crystal, symmetry, system, method, average volume per atom [Å3/atom], measured
Mg15BeSnSi15As24P8, "P1, no. 1", -, r2SCANh, 23, -
KTh2S4, "P21/m, no. 11", -, r2SCAN, 33, -
RaBaAlNbO6, "F-43m, no. 216", -, r2SCAN, 13, -
La12BiMg3Al5Se27, "P1, no. 1", -, r2SCAN, 27, -
CaH2, "P-3m1, no. 164", -, HSE06+D3, 14, CaH2 (Pnma): volume = 11.98 Å³/atom (diffraction)
Zr3AlN, "Pm-3m, no. 221", -, r2SCAN, 18, -
TlTaF8, "P-1, no. 2", -, r2SCAN+rVV10, 17, -
NiCuIn3, "P3m1, no. 156", -, r2SCAN+rVV10, 18, -
Na2Au3Si4O8, P6/mmm, -, r2SCAN, 17, -
Nb15Mn16Si, "Fm-3m, no. 225", -, r2SCAN, 14, -
Li2CdGeO4, "I-42m, no. 121", -, HSEsol, 11, Li2CdGeO4 (Pmn21): volume = 11.65 Å³/atom (diffraction)
Ba3Bi2O8, "C2/c, no. 15", spin-restricted, r2SCAN, 18, -
Zn15Hf16RuO48, "R3, no. 146", -, HSE06, 12, -
LiGaO2, "Pnma, no. 62", -, r2SCAN+rVV10, 10, LiGaO2 (Pna21): volume = 10.75 Å³/atom (diffraction)
Na2Th8(CN2)5N8, "R-3m, no. 166", -, r2SCAN, 16, -
Sr3YScO6, "R-3c, no. 167", -, r2SCAN, 15, -